BaGd [Pm-3m] was studied in DFT (LDA) (remark: doubtful), where its density of states within about 0.2 eV of the Fermi level equals 3.346 states/eV per atom and its spin polarisation near the Fermi level equals -46.28 %.
A 2D slab of HfZrSe4 (+1% uniaxial strain along a shortest lattice vector) was studied in DFT (LDA), where its lattice constant a equals 3.732 Å, its lattice constant b equals 6.370 Å, its mean distance to the nearest neighbour equals 2.637 Å, its height between the outermost atoms equals 3.118 Å, its shortest distance from Se to its first shell of neighbours equals 2.629 Å and its longest distance from Se to its first shell of neighbours equals 2.656 Å.
Within PBE0@PBE, a 2D slab of Ge4Te3S (+0.8% biaxial strain in its plane) is found to have an ionization potential of 4.95 eV.
Ta2O5 [Cmmm] was studied in HSE06@PBE, where its calculated smallest direct gap equals 4.580 eV. Experimentally, Ta2O5 (Amm2) has a band gap of 4.0 eV (powder, diffuse reflectance).
CdI2-type SiS2 [P-3m1] was studied in DFT (LDA), where its calculated smallest direct gap equals 1.833 eV.
Co2Ti2SiGe [P-6m2] was studied in PET-OMat-S (machine-learned potential) (remark: without LO-TO splitting), where its highest zone-center phonon frequency equals 402 cm⁻¹.
AgSbSn2O6 [R3] was studied in TPSS (remark: doubtful: it includes the strain energy of another functional's geometry), where its formation energy equals -1.32 eV per atom.
LaNi2Si [R-3m] was studied in DFT-PBEsol, where its volume equals 16.9 Å³ per atom. Experiment gives it a volume of 17.63 Å³/atom (293 K, diffraction).